{"compound": "InGaTe2", "space_group": "I222", "system": "+2% biaxial strain in the (010) plane", "method": "DFT-PBE", "calculated energy gap [eV]": 0.00}
{"compound": "fluorite titanium(IV) oxide", "space_group": "Fm-3m", "method": "Buckingham (force field)", "energy difference ΔE relative to the anatase polymorph [meV atom⁻¹]": 92.60}
{"compound": "PbSn3O4 (lead tin oxide)", "system": "two-dimensional structure", "method": "DFT-PBEsol", "remark": "doubtful", "cell length a [Å]": 5.424}
{"compound": "TiZrO4", "space_group": "Cmmm", "method": "GW (G0W0@PBE)", "calculated energy gap [eV]": 3.52, "expt.": "TiZrO4 (alloy, Pbcn): band gap = 3.65 eV (diffuse reflectance at room temperature)"}
{"compound": "Th3Si2 (thorium silicide)", "space_group": "P4/mbm", "system": "-2% isotropic strain within the (100) plane", "method": "DFT-PBEsol", "remark": "without LO-TO splitting", "highest Γ-point phonon frequency [1/cm]": 357}
{"compound": "Pt3SeS5", "system": "sheet, +1.5% biaxial strain in its plane", "method": "RPBE", "calculated smallest valence-to-conduction band gap at the same k-point [eV]": 1.840}
{"compound": "Hf1 O9 Sr3 Ti1 Zr1", "space_group": "Amm2", "system": "+1.5% isotropic strain within the (100) plane", "method": "DFT (r2SCAN)", "maximum first-shell bond length around titanium [Å]": 2.015, "(100) out-of-plane strain [%]": -0.861}
{"compound": "Al5 As3 P2", "space_group": "Cm", "method": "DFT-PBEsol", "hole effective mass (harmonic mean over directions) [m_0]": 0.281}
{"compound": "tetragonal lanthanum carbide", "space_group": "I4/mmm", "system": "P = 6 GPa", "method": "DFT-PBE", "remark": "without LO-TO splitting", "highest Γ-point phonon frequency [1/cm]": 1660}
{"compound": "chalcopyrite silver gallium disulfide", "space_group": "I-42d", "system": "initial space group Cc", "method": "DFT-PBE", "remark": "doubtful", "average high-frequency dielectric constant": 7.234, "polarization-averaged long-wavelength refractive index": 2.690, "expt.": "electronic permittivity = 5.7 (optical reflectivity), refractive index = 2.32 (chalcopyrite)"}
{"compound": "FeF2 (iron difluoride)", "space_group": "P42/mnm", "method": "DFT-PBEsol", "remark": "not the ground state", "atomic volume [Å^3/atom]": 11.8, "expt.": "volume = 12.16 Å³/atom (diffraction)"}
{"compound": "La1 O6 Sb1 Sr1 Zn1", "space_group": "F-43m", "method": "DFT-PBEsol", "remark": "doubtful", "hole effective mass (harmonic mean over directions) [m_0]": 0.645}
{"compound": "CoNiSi4 (cobalt nickel silicide)", "space_group": "R-3m", "system": "-2% isotropic strain within the (10-10) plane", "method": "GFN1-xTB (tight binding)", "strain-induced change in total energy [meV atom⁻¹]": 4.239, "mean biaxial stress (tension positive) [GPa]": -2.743}
{"compound": "HfGeO4 (hafnium germanate)", "space_group": "Cmmm", "system": "under +5.4% shear between [001] and [100]", "method": "HSEsol", "calculated energy gap [eV]": 3.17}
{"compound": "GeSnSSe", "space_group": "R3m", "system": "-1% biaxial strain in the (0001) plane", "method": "DFT (LDA)", "atomic volume [Å^3/atom]": 22.2}
{"compound": "In1 Sb1 Se1 Te2", "system": "two-dimensional structure, +6% equibiaxial in-plane strain", "method": "DFT (r2SCAN)", "hole effective mass (harmonic mean over directions) [m_0]": 0.606, "strain-induced change in total energy [meV atom⁻¹]": 54.11, "average in-plane stress (tensile positive) [N/m]": 4.139}